Calculated properties

* 2H-MoTe₂: r²SCAN E_form -0.31 eV atom⁻¹ [measured: MoTe2 (P21/m): formation enthalpy -84 kJ/mol (powder, 298.15 K, quoted from O'Hare and Hope)]
* ordered W₀.₅Mo₀.₅Te₂ (Pmma): r2SCAN+rVV10 volumetric mass density 8.51 g/cm3, formation energy ΔEcp relative to the most competing phases 14 meV/atom, energy of cohesion 4.27 eV atom⁻¹